Calculated properties

Mg2NH [R-3m]
functional: G0W0+BSE
index of refraction n at a wavelength of 589 nm accounting for electron-hole attraction: 2.398

ZrPd2In [Fm-3m]
functional: TM
E_form: -0.7 eV/atom

CaAlNi4 [F-43m]
functional: LAK
D(E) averaged from about 0.2 eV below to about 0.2 eV above EF: 0.715 states/eV per atom

Bi2Te2Se [Immm]
functional: DFT (LDA)
E_form: -0.1 eV/atom
measured: Bi2Te2Se (R-3m): formation enthalpy = -102 kJ/mol, or -0.211 eV per atom (at 298 K, by electromotive force measurements)

ScB4N5 [I-4m2]
functional: DFT-r2SCAN
remark: doubtful: the gap is so narrow that the bands may be crossed or inverted
computed band gap: 0.0 eV

CsK2Tl3I6 [Cm]
functional: AM05
remark: doubtful: it includes the strain energy of another functional's geometry
E_form: -1.1 eV/atom

wurtzite aluminum nitride [P63mc], -1.2% biaxial strain in the (10-10) plane
functional: PET-OMat-S+D3(BJ) (machine-learned potential)
E(ε) − E(0): 3.854 meV/atom
mean in-plane stress (negative in compression): -4.948 GPa

TaMn4Pt [F-43m]
functional: DFT-r2SCAN
E_form: 0.1 eV/atom

Ta2CrMnCo2 [C2/m]
functional: DFT-r2SCAN
remark: doubtful
D(E) averaged from about 0.4 eV below to about 0.4 eV above EF: 1.025 states/eV per atom
spin polarisation in the vicinity of the Fermi level: -9.83 %
largest local spin magnetic moment μ_spin: 2.576 μB

ReNi2 [Cmcm]
functional: DFT-r2SCAN
remark: without LO-TO splitting
highest phonon wavenumber at q = 0 (without LO–TO splitting): 280 cm⁻¹

niobium gallium carbide MAX phase
functional: DFT-r2SCAN
volume: 14 Å^3/atom

MgV2Rh3 [P4/mmm]
functional: DFT-PBEsol
computed band gap: 0.0 eV

RbBaHgAs [F-43m]
functional: DFT-r2SCAN
volume: 34 Å^3/atom

HgCd2Zn3Te6 [P3m1]
functional: DFT-HSE06
mass density: 5.974 g/cm³
⟨dNN⟩: 2.726 Å
length of lattice vector a: 4.487 Å
length of lattice vector c: 22.11 Å
⟨dNN⟩ (Hg site, 4-fold coordination): 2.808 Å

TaSi [Cmcm]
functional: DFT-HSE06
volume: 15 Å^3/atom

TaN [P63/mmc]
functional: HISS+SOC
volume: 11 Å^3/atom
measured: volume = 9.89 Å³/atom (diffraction)

B19 NbPt, +3.6% shear strain between [010] and [001]
functional: rSCAN
D(E) averaged from about 0.2 eV below to about 0.2 eV above EF: 0.855 states/eV per atom
average electron speed at the Fermi level: 4.094 10⁵ m/s

BaCdAu2Ga [I-4m2]
functional: HSE12
D(E) averaged from about 0.2 eV below to about 0.2 eV above EF: 0.402 states/eV per atom

C54 titanium digermanide [Fddd], +1% biaxial strain in the (100) plane
functional: r2SCAN+D3(BJ)-ATM
volume: 16 Å^3/atom
measured: unstrained TiGe2 (Fddd): volume = 15.97 Å³/atom (diffraction)

scandium monogermanide [Cmcm]
functional: DFT-PBEsol
lowest zone-centre optic mode frequency (negative when imaginary): 113.8 cm⁻¹
electron-phonon mass enhancement parameter λ: 0.243
electron mean free path at 300 K: 8.733 nm

ZrSnSe2Te2 [P3m1]
functional: rVV10
remark: without LO-TO splitting
highest phonon wavenumber at q = 0 (without LO–TO splitting): 214 cm⁻¹

Hf2N2Te [P63/mmc]
functional: DFT-r2SCAN
mass density: 10.43 g/cm³
⟨dNN⟩: 2.332 Å
length of lattice vector a: 3.670 Å
length of lattice vector c: 13.99 Å
⟨dNN⟩ (Te site, 12-fold coordination): 3.222 Å

Pb2HfZrO6 [P1], at 3 GPa
functional: DFT-PBEsol
remark: without LO-TO splitting
highest phonon wavenumber at q = 0 (without LO–TO splitting): 787 cm⁻¹

AgCuSn [Pmc21]
functional: PET-OMat-S (machine-learned potential)
E_form: 0.1 eV/atom